Computed values

Compound & Symmetry & System & measured & Method & Remark & Result \\
\hline
bulk Janus 3R-MoSSe & - & +3% axial strain in the [11$\bar{2}$0] direction & - & SevenNet-l3i5+D3(BJ) (machine-learned potential) & - & lowest Γ-point phonon frequency excluding acoustic modes (imaginary reported as negative) 169.9 cm^-1 \\
AlB$_3$P$_4$ & Imm2, No. 44 & - & - & PBE+D3(BJ) & - & harmonic average of the effective mass of holes over crystal directions 0.487 m₀ \\
NaCuSnN2 & P-4m2 & - & - & PET-MAD-S 1.6 (machine-learned potential) & - & bulk modulus 70 GPa \\
Cu2SbBr & P3m1 & - & - & optB88-vdW & doubtful: it includes the strain energy of another functional's geometry & formation enthalpy 0.0 eV atom⁻¹ \\
1T-SnSe$_2$ & - & -2.25% [1$\bar{1}$00] uniaxial strain, lateral dimensions fixed & unstrained SnSe2 (CdI2 type (C6), P-3m1): band gap = 1.0 eV (indirect) & HSE06@PBE & - & computed VBM–CBM gap 0.8 eV \\
Pb3CdSe4 & C2/m & +1.5% biaxial strain in the (100) plane & - & DFT-PBE & - & conduction-band effective mass 0.20 m₀ \\
dhcp Pd & - & (0001) plane strained biaxially by +3%, remaining dimensions unchanged & - & DFT-PBE & without LO-TO splitting & highest phonon wavenumber at q = 0 (without LO–TO splitting) 187 cm^-1 \\
CdNiTiTe$_4$ & - & 2D slab, both in-plane lattice constants changed by +0.5% & - & WC & doubtful & work function φ 4.7 eV \\
Mo$_2$S$_3$Se & Pmm2, No. 25 & - & - & GFN1-xTB (tight binding) & doubtful: it relaxed to a cell whose proportions differ from the given one's by over 8% & mean atomic volume 18 Å³ per atom \\
TaNbC2 & P-6m2 & - & - & PET-OMAD-S (machine-learned potential) & - & lowest Γ-point phonon frequency excluding acoustic modes (imaginary reported as negative) 173.6 cm^-1 \\
GeSi$_5$ & P3m1, No. 156 & +2% [0001] uniaxial strain, lateral dimensions fixed & - & PET-OMAD-S (machine-learned potential) & - & elastic strain energy 4.219 meV per atom; uniaxial tensile stress (negative in compression) 3.234 GPa \\
InGaAlN$_3$ & Cc, No. 9 & - & - & DFT-PBEsol & - & mass density 5.724 g/cm3; avg. NN distance r$_{NN}$ 1.941 Å; cell parameter a 5.650 Å; b 9.799 Å; c-axis length 5.651 Å; β (conventional cell) 109.9 deg \\
Mg$_2$TiGeO$_6$ & R3, No. 146 & under biaxial strain of -2.4% in the (10$\bar{1}$0) plane & - & DFT-PBE & - & conduction-band effective mass 1.43 m₀ \\
InAg$_3$O$_2$ & Cmme, No. 67 & 2 GPa & - & DFT-r2SCAN & - & mean atomic volume 17 Å³ per atom \\
TiNiGe & Pnma & at 6 GPa & TiNiGe (NiTiSi type, Pnma) at ambient pressure: density = 7.11 g/cm³ (293 K, X-ray density, X-ray diffraction); TiNiGe (Pnma): a = 6.244, b = 3.747, c = 7.147 Å (powder, experimental cell quoted from ICSD 53862, on the paper's own axes) & DFT-PBEsol & - & cell parameter a 6.098 Å; b 3.668 Å; c-axis length 7.009 Å; mass density 7.593 g/cm3; avg. NN distance r$_{NN}$ 2.398 Å; minimum first-shell distance around Ni 2.319 Å \\
cubic Ag$_2$O & Pn$\bar{3}$m, No. 224 & under biaxial strain of -0.8% in the (001) plane & - & MACE-MPA-0+D3(BJ) (machine-learned potential) & - & lowest Γ-point phonon frequency excluding acoustic modes (imaginary reported as negative) 25.78 cm^-1 \\
Al$_4$SbPAs$_2$ & Pm, No. 6 & -0.75% axial strain in the [001] direction & - & DFT-PBEsol & - & lowest Γ-point phonon frequency excluding acoustic modes (imaginary reported as negative) 52.41 cm^-1 \\
Al$_2$ScInN$_4$ & P2/m, No. 10 & +1.6% axial strain in the [001] direction & - & SCAN & - & mean atomic volume 10 Å³ per atom \\
Na$_2$TaNbO$_6$ & R3, No. 146 & - & - & HSE06@PBE & - & computed smallest direct gap 4.506 eV \\
w-BN & - & under biaxial strain of +2.4% in the (0001) plane & unstrained BN (hexagonal, P63/mmc): band gap = 5.9 eV (direct) & GW (G₀W₀@PBE) & - & computed VBM–CBM gap 6.9 eV \\
tetragonal ZrO$_2$ & - & +3% [110] uniaxial strain, lateral dimensions fixed & unstrained ZrO2 (tetragonal, P42/nmc): band gap = 5.8 eV & GW (G₀W₀@PBE) & - & computed VBM–CBM gap 5.2 eV \\
InTe & C2/m, No. 12 & with the lattice vectors of InSe & - & PBE+D3(BJ) & - & avg. NN distance r$_{NN}$ 2.766 Å; average nearest-neighbor distance at the 3-coordinate Te site 2.829 Å \\
CuAsF$_4$ & R$\bar{3}$m, No. 166 & with the lattice vectors of CuSbF$_4$ & - & DFT-r2SCAN & doubtful & harmonic average of the effective mass of holes over crystal directions 6.722 m₀ \\
MgCu4Sn & F-43m & - & - & DFT-PBE & - & formation enthalpy -0.1 eV atom⁻¹ \\
Li$_4$Cl$_3$Br & C2/m, No. 12 & under biaxial strain of -2.4% in the (010) plane & - & DFT-r2SCAN & - & computed smallest direct gap 6.769 eV \\
BaSrTa2O6 & P4/mmm & - & - & DFT-PBE & - & mass density 8.243 g/cm3; avg. NN distance r$_{NN}$ 2.209 Å; cell parameter a 4.098 Å; c-axis length 8.192 Å; average nearest-neighbor distance at the 6-coordinate Ta site 2.049 Å \\
CrN & I4/mmm & at 2.5 GPa & - & DFT-HSE06 & - & net magnetic moment μ 0.0 μB per atom \\
cubic BaZrO$_3$ & - & R3m symmetry prior to optimization & - & DFT-PBE & doubtful: it includes the strain energy of another functional's geometry & relative total energy (Pm$\bar{3}$m phase taken as zero) -0.03 meV per atom \\
DyCo4B4 & P42/nmc & - & - & DFT-PBE & - & formation enthalpy -0.5 eV atom⁻¹ \\
HfZrS$_4$ & P2/m, No. 10 & with the lattice vectors of HfTiS$_4$ & - & PBE+D3(BJ) & without LO-TO splitting & highest phonon wavenumber at q = 0 (without LO–TO splitting) 352 cm^-1 \\
Si$_3$C$_2$Ge & P3m1, No. 156 & - & - & DFT (LDA) & - & density of states within about 0.2 eV of the Fermi energy 0.261 states/eV per atom \\
cubic cesium silver indium chloride & - & +2% [111] uniaxial strain, lateral dimensions fixed & - & mBJ & doubtful & harmonic average of the effective mass of holes over crystal directions 0.967 m₀ \\